{"compound": "tetragonal K2ZnTe2", "space_group": "#139", "method": "HSE", "calculated least direct gap [eV]": 2.71, "measured": "K2ZnTe2 (Ibam): band gap 3.0 eV (powder, optical)"}
{"compound": "rhombohedral La2CuFeO6", "space_group": "#148", "method": "HSE", "calculated least direct gap [eV]": 1.95, "density [g/cm³]": 6.99}
{"compound": "triclinic RbTlSn2Po6", "space_group": "#1", "method": "r²SCAN", "calculated least direct gap [eV]": 0.63}
{"compound": "orthorhombic ZnGaAsTe", "space_group": "#31", "method": "HSE", "calculated least direct gap [eV]": 1.35}
{"compound": "tetragonal YAlO3", "space_group": "#140", "method": "r²SCAN", "calculated least direct gap [eV]": 4.24}
{"compound": "YSeCl", "space_group": "Pnma", "method": "HSE", "calculated least direct gap [eV]": 2.07}
{"compound": "orthorhombic SbBO3", "space_group": "#33", "method": "HSE", "calculated least direct gap [eV]": 5.30}
{"compound": "cubic Cs2AuInF6", "space_group": "#225", "method": "HSE", "calculated least direct gap [eV]": 2.49}
{"compound": "rhombohedral InF3", "space_group": "#167", "method": "HSE", "calculated least direct gap [eV]": 6.51, "measured": "band gap 8.2 eV"}
{"compound": "orthorhombic BaCaTh2O6", "space_group": "#26", "method": "r2SCANh", "calculated least direct gap [eV]": 5.49, "calculated band gap with spin-orbit coupling [eV]": 5.07, "density [g/cm³]": 7.22, "energy above competing phases [meV/atom]": 119}
{"compound": "triclinic Cs4Cd2I3Br5", "space_group": "#1", "method": "HSE", "calculated least direct gap [eV]": 4.34}
{"compound": "Ba2P2S6", "space_group": "R-3m", "method": "HSE", "calculated least direct gap [eV]": 3.11, "measured": "Ba2P2S6 (P21/c): band gap 4.3 eV (powder, 295 K, UV-vis diffuse reflectance)"}
{"compound": "La4BiO4I", "space_group": "C2/m", "method": "HSE", "calculated least direct gap [eV]": 0.65}
{"compound": "hexagonal CsMgBr3", "space_group": "#194", "method": "HSE", "calculated least direct gap [eV]": 5.30, "density [g/cm³]": 3.83, "energy above competing phases [meV/atom]": -23}
{"compound": "tetragonal RbMnCrS2", "space_group": "#119", "method": "r²SCAN", "calculated least direct gap [eV]": 0.80}
{"compound": "rhombohedral Ge2SeI2", "space_group": "#166", "method": "HSE", "calculated least direct gap [eV]": 1.45}
{"compound": "orthorhombic InGe2I4Cl", "space_group": "#42", "method": "HSE", "calculated least direct gap [eV]": 1.68}
{"compound": "tetragonal Tl3AlF6", "space_group": "#139", "method": "HSE", "calculated least direct gap [eV]": 4.44}
{"compound": "rhombohedral CsGeBr3", "space_group": "#160", "method": "HSE", "calculated least direct gap [eV]": 1.37}
{"compound": "orthorhombic LaLuSc2O6", "space_group": "#26", "method": "HSE", "calculated least direct gap [eV]": 6.12}
{"compound": "trigonal LaMnAsO6", "space_group": "#149", "method": "HSE", "calculated least direct gap [eV]": 4.43}
{"compound": "rhombohedral Na3YZnS4", "space_group": "#160", "method": "HSE", "calculated least direct gap [eV]": 2.87}
{"compound": "orthorhombic RuInGa", "space_group": "#43", "method": "HSE", "calculated least direct gap [eV]": 1.18}
{"compound": "monoclinic Na2TiO3", "space_group": "#9", "method": "r²SCAN", "calculated least direct gap [eV]": 4.70}